Formula & Space group & Case & Theory & V/N [Å3/atom] & observed \\
\hline
KSi3As3 & Pmn21 & - & r²SCAN+rVV10 & 25.3 & - \\
rubidium mercury cadmium telluride Rb$_2$Hg$_2$Cd$_4$Te$_7$ & P4$_2$nm & - & HSE06 & 37.3 & - \\
cobalt vanadium oxide CoVO$_4$ & P2/c & - & r²SCAN+U & 9.0 & - \\
Cs2PbGe & C2 & - & r²SCAN+rVV10 & 44.0 & - \\
actinium silicide Ac$_4$Si$_3$ & I-43d & - & r2SCAN & 33.1 & - \\
Sr$_9$As$_4$O$_3$ & Cmc2$_1$ & no spin & r²SCANh & 27.1 & - \\
Ir-Pd-Pt compound IrPdPt & P4/nmm & - & r²SCAN+rVV10 & 14.6 & - \\
strontium zinc iodide SrZnI$_4$ & Pnma & - & r²SCAN+rVV10 & 42.2 & - \\
Mn$_2$SiO$_4$ & Fd-3m & - & r²SCAN+U & 10.5 & Mn2SiO4 (Pnma): volume 11.62 Å³/atom (diffraction) \\
AgAu2Ge2Si3P6 & I-42m & - & r2SCAN & 18.8 & - \\
Cs$_2$Ag$_2$GeTe$_4$ & Ibam & no spin & r2SCAN & 36.3 & - \\
sodium praseodymium tin selenide NaPrSnSe$_3$ & Imm2 & - & r²SCAN+rVV10 & 27.3 & - \\